compound  space group  method  mean atomic volume [Å3/atom]  observed
Y6ScInN8  P2/m  optB88-vdW  14.2  -
cubic TlF  Pm-3m, no. 221  DFT (LDA)  17.2  TlF (Pma2): volume = 21.63 Å³/atom (diffraction)
orthorhombic InSc2YN4  Pmm2, no. 25  DFT-PBE  12.7  -
trigonal AlAuCo  P3m1, no. 156  DFT-PBEsol  14.1  -